ordered Ga0.75Al0.25N [P3m1, No. 156], uniaxial [0001] strain of +0.8% by GLLB-SC → computed band gap 3.63 eV; vs observed: Ga0.75Al0.25N (alloy, P63mc): band gap 3.95 eV (film, 106 nm, 300 K, spectroscopic ellipsometry)
ordered Mg0.125Cd0.875O [Cm, No. 8] by DFT (PBEsol) (remark: doubtful: the gap is so narrow that the bands may be crossed or inverted) → computed direct gap Eg,dir 0.061 eV
C6H9NO4S [P21/c], at 2 GPa by r2SCAN+D3(BJ)-ATM → computed direct gap Eg,dir 4.024 eV
Ca5Ga2P4 [Cmce, No. 64], at p = 8 GPa by DFT (PBEsol) → DOS within ~0.4 eV of EF 0.228 states/eV per atom
zinc fluorotitanate (ZnTiF6) [Fm-3m, No. 225], at p = 8 GPa by hybrid DFT (HSE06) → computed direct gap Eg,dir 6.614 eV
WSn2Se6 [P-6m2] by rev-vdW-DF2 → DOS within ~0.2 eV of EF 0.350 states/eV per atom
Ag2GeHgOSTe2 [P1, No. 1], under biaxial strain of +1% in the (001) plane by optPBE-vdW → atomic volume 25.3 A^3/atom
CFe7InN [P42/mmc, No. 131] by HISS → computed band gap 0.00 eV
CuPd2W [Fmmm, No. 69] by MACE-MPA-0 (machine-learned potential) → Hill-averaged shear modulus GH 86.59 GPa, Young's modulus (Voigt–Reuss–Hill average) 228.3 GPa, C11 267.9 GPa, C12 190.5 GPa, C13 162.0 GPa, C33 324.2 GPa
PbSe8Zr5 [C2/m, No. 12] by rVV10 → DOS within ~0.4 eV of EF 0.574 states/eV per atom
W2TiSiC4 [P3m1] by hybrid DFT (HSE06) → E_f 0.23 eV per atom
GeHf6C6Sn [R3m] by DFT (r2SCAN) → atomic volume 17.0 A^3/atom